Simulation summary

GW (G₀W₀@PBE) gives HgZnTe<sub>2</sub> (mercury zinc telluride) in #115 a calculated energy band gap of 0.7 eV.

As measured, SrTiO3 (Pm-3m) has an electron mass of 1.5 mₑ (a cyclotron mass, at a low temperature, by quantum oscillations, on electron-doped single crystals). LAK gives cubic SrTiO3 in Pm-3m an effective mass of electrons of 0.65 m_0.

MACE-MPA-0 (machine-learned potential) predicts that Pt<sub>2</sub>PdNiSi<sub>4</sub> (platinum palladium nickel silicide) in #6 has a frequency of the lowest Γ-point optical mode (negative values denote imaginary frequencies) of 56.28 cm^-1.

WC predicts that Mg<sub>4</sub>Pb<sub>4</sub>S<sub>7</sub>Se in #8 ((100) in-plane biaxial strain of +0.5%) has a calculated energy band gap of 1.3 eV.